DFT results

Crystal & Symmetry & System & Method & Remark & Result & measured \\
\hline
LiNbO3-type ZnGeO3 & - & +1% (10-10) biaxial strain & rigid-ion Morse (force field) & - & V/N 9.6 Å³ per atom & - \\
Ni1 Pd1 Si2 & P21 & +4.5% (100) biaxial strain & PET-OMat-S (machine-learned potential) & - & V/N 13.5 Å³ per atom & - \\
Ir1 O4 Ti1 & Cmmm & ε = +2% along [001], all other strain components zero & MACE-MPA-0 (machine-learned potential) & without LO-TO splitting & highest Γ-point phonon frequency 653 cm⁻¹ & - \\
W & - & - & SCAN & - & DOS(EF) 0.408 states/eV per atom; Fermi velocity averaged over the Fermi surface 8.905 10⁵ m/s; G_VRH 158.5 GPa; VRH Young's modulus 409.7 GPa; stiffness matrix element C11 567.1 GPa; stiffness matrix element C12 209.5 GPa & shear modulus 160.6 GPa (293 K), Young's modulus 400 GPa (bcc), C11 523 GPa (bcc, single crystal, 298 K), C12 200 GPa (single crystal, 298 K) \\
GaSbSTe2 & R3m & - & PBE+D3(BJ) & - & mean density of states in a window of roughly ±0.2 eV centred on EF 0.355 states/eV per atom & - \\
As1 In5 P1 Sb3 & R3m & - & PET-MAD-S 1.6 (machine-learned potential) & - & stiffness matrix element C44 19.70 GPa & - \\
Ni3Pd3Sn2 & Pmm2 & - & PBEsol & - & lattice parameter a 4.415 Å; cell parameter along the b axis 5.560 Å; c-axis lattice parameter 4.626 Å; crystallographic density Dx 10.72 g/cm^3; average nearest-neighbor distance ⟨dNN⟩ 2.626 Å & - \\
TiNbCu3 & I4mm & +1.5% biaxial strain in the (001) plane, other dimensions held & PBEsol & - & mean density of states in a window of roughly ±0.2 eV centred on EF 0.598 states/eV per atom; degree of spin polarisation around EF 2.53 %; largest atomic spin magnetic moment 0.184 μ_B; strain energy 5.950 meV/atom; average of the two in-plane principal stresses (tension taken as positive) 4.867 GPa & - \\
Cs2TeCl3Br3 & R3m & - & PET-OMAD-S+D3(BJ) (machine-learned potential) & - & V/N 31.1 Å³ per atom & - \\
Ca1 Cd1 O3 Zn1 & P3m1 & -1.5% (0001) biaxial strain & RPBE & - & calculated band gap 0.76 eV & - \\
ordered Hf0.25Ti0.75O2 & Cm & (100) in-plane biaxial strain of -1.5%, no out-of-plane cell relaxation & PBE & - & average nearest-neighbor distance ⟨dNN⟩ 1.868 Å; shortest Hf nearest-neighbour distance 1.932 Å; d_max from Hf to its first coordination shell 2.319 Å & - \\
C1 N2 Nb1 Ta2 & Pm & - & PBEsol & - & ΔEf -0.99 eV atom⁻¹ & - \\
Ni3Cu3Sn2 & Pm & - & r²SCAN & - & V/N 13.2 Å³ per atom & - \\
Ba2 Cl6 Mg1 & P-3m1 & - & AM05 & - & harmonic average of the effective mass of holes over crystal directions 4.044 mₑ & - \\
Au4 Ga4 S3 Se5 & P3m1 & - & PBE+D3(BJ) & - & ΔEf -0.09 eV atom⁻¹ & - \\
Cl1 In1 Li1 N1 & R3m & - & LDA & - & V/N 14.8 Å³ per atom & - \\
As1 Eu1 N1 Sn1 & P3m1 & - & PBE & - & ΔEf 0.00 eV atom⁻¹ & - \\
Se2 Zr1 & - & sheet & PBE & - & average nearest-neighbor distance ⟨dNN⟩ 2.702 Å; separation of the outermost nuclei along the surface normal 3.163 Å; lattice parameter a 3.794 Å; average nearest-neighbor distance at the 6-coordinate Zr site 2.702 Å & - \\
B1 Ga3 Sb4 & R3m & - & PBE & - & crystallographic density Dx 5.433 g/cm^3; average nearest-neighbor distance ⟨dNN⟩ 2.536 Å; lattice parameter a 4.232 Å; c-axis lattice parameter 41.79 Å; average distance from the Sb site to its first coordination shell 2.594 Å & - \\
Cd2 Mg1 Se4 Zn1 & I-4 & -2.4% (001) biaxial strain & PBE & - & lattice parameter a 5.887 Å; c-axis lattice parameter 12.41 Å; crystallographic density Dx 4.867 g/cm^3; average nearest-neighbor distance ⟨dNN⟩ 2.540 Å; shortest Mg nearest-neighbour distance 2.577 Å; d_max from Mg to its first coordination shell 2.577 Å & - \\
Cu2 Ge1 O2 & C2/c & - & PBE & - & electron band mass 0.48 mₑ & - \\
Ge3 O8 Ti1 & C2/m & keeping the Ge3SiO8 lattice & PBEsol & - & average nearest-neighbor distance ⟨dNN⟩ 1.855 Å; average nearest-neighbor distance at the 6-coordinate Ti site 1.904 Å & - \\
N8 Nb7 Zr1 & C2/m & - & PET-OMAD-S (machine-learned potential) & - & V/N 10.7 Å³ per atom & - \\
Co1 Ni1 O6 Sr2 & P4/mmm & -2.4% (100) biaxial strain & PBEsol & - & mean density of states in a window of roughly ±0.2 eV centred on EF 0.821 states/eV per atom; degree of spin polarisation around EF -76.15 %; largest atomic spin magnetic moment 1.785 μ_B; strain energy 12.50 meV/atom; average of the two in-plane principal stresses (tension taken as positive) -7.607 GPa & - \\
ordered CdS0.5Se0.5 & R-3m & - & PBEsol & - & V/N 20.9 Å³ per atom & - \\
Co3 Si4 V1 & R3 & - & PBEsol & - & mean density of states in a window of roughly ±0.2 eV centred on EF 0.911 states/eV per atom & - \\
rutile TiO2 & P42/mnm & +2.25% biaxial strain in the (001) plane & MACE-MPA-0 (machine-learned potential) & - & strain energy 10.44 meV/atom; average of the two in-plane principal stresses (tension taken as positive) 6.665 GPa & - \\
LuYN2 & P4/mmm & - & LDA & - & calculated band gap 0.00 eV & - \\
Be1 Br1 Cl1 & Ima2 & [001] axis strained uniaxially by -1% & r2SCAN+D3(BJ) & - & calculated direct band gap 6.456 eV & - \\
In & I4/mmm & - & r²SCAN & - & V/N 26.4 Å³ per atom & volume 25.49 Å³/atom (diffraction) \\
Pb1 Pd2 Sc2 & P4/mbm & - & PET-OMat-S (machine-learned potential) & - & ΔEf -0.77 eV atom⁻¹ & - \\
ZrAl8 & I4/mmm & - & PET-OMat-S (machine-learned potential) & without LO-TO splitting & highest Γ-point phonon frequency 296 cm⁻¹ & - \\